compound & symmetry & case & lab value & method & remark & top optical phonon [cm⁻¹] \\
\hline
phi-AgIn2 & - & ε_biax = -3% in the (110) plane & - & HISS & without LO-TO splitting & 210 \\
Cd3Zn2Se3STe & Cm, no. 8 & [010] axis strained uniaxially by +1% & - & GGA-PBEsol & without LO-TO splitting & 299 \\
MnSeF & P3m1 & +1.5% shear strain between [11-20] and [1-100] & - & rVV10 & without LO-TO splitting & 295 \\
Hf3InN & Pmmm, no. 47 & - & - & GGA-PBEsol & without LO-TO splitting & 588 \\
HgTe & F-43m, no. 216 & [111] axis strained uniaxially by +2% & HgTe (zinc blende, F-43m): highest zone-centre phonon = 116 cm⁻¹ (film, 1.5 K, resonant Raman scattering) & GGA-PBEsol & without LO-TO splitting & 107 \\
MgYAu2Cd2 & P-3m1 & +0.5% biaxial strain in the (0001) plane & - & GGA-PBEsol & without LO-TO splitting & 240 \\
Cd3Hg2Zn3S8 & P3m1, no. 156 & at p = 3 GPa & - & r²SCAN & without LO-TO splitting & 355 \\
In2Ge2ScGaSe6 & C2 & - & - & GGA-PBEsol & without LO-TO splitting & 214 \\
Ti3Pd5 & P4/mmm, no. 123 & (110) biaxial strain, ε_∥ = +1.6%, ε_⊥ = 0 & - & PET-MAD-S 1.6 (machine-learned potential) & without LO-TO splitting & 228 \\
TiAu3 & Pm-3m, no. 221 & - & - & DFT-LDA & without LO-TO splitting & 166 \\
Al2PSb & Pmc2_1, no. 26 & ε = +2.4% along [001], all other strain components zero & - & GGA-PBEsol & without LO-TO splitting & 400 \\
LiCaBi & P6_3mc, no. 186 & - & - & PET-OMAD-S+D3(BJ) (machine-learned potential) & without LO-TO splitting & 309 \\